- InGa3N2As2 (space group Cm), (010) surface, 5.4 Å film: HSE03 computed band gap 0.8 eV
- Pd2Au5Ag2, (001) film, about 8 Å thick (on the ordered crystal's own axes), with Cu for the outermost Au: rev-vdW-DF2 computed band gap 0.0 eV
- ZrCoGe (space group Pnma), (1 0 0) face, 13.0 Å slab: HSE computed band gap 0.0 eV
- Zr₄NbC₄ (space group I4/m), (0 0 1) face, 4.7 Å slab: HSE12s computed band gap 0.0 eV
- Fe2Pd4SeS3 (space group Cm): HSE12s computed band gap 0.0 eV
- Rb₂TlFeO₄ (space group I4̄): PBEsol0 (remark: not the ground state) computed band gap 2.6 eV
- Sb₂SSe₂ (space group R3̄m), nanosheet, 2 ML: rev-vdW-DF2 computed band gap 0.3 eV; vs observed: Sb2SSe2 (alloy, Pnma): band gap = 1.25 eV (nanostructure, optical absorption)
- CaAu₂Si₂, (100)-oriented slab, with a thickness of about 11 Å: HSE computed band gap 0.0 eV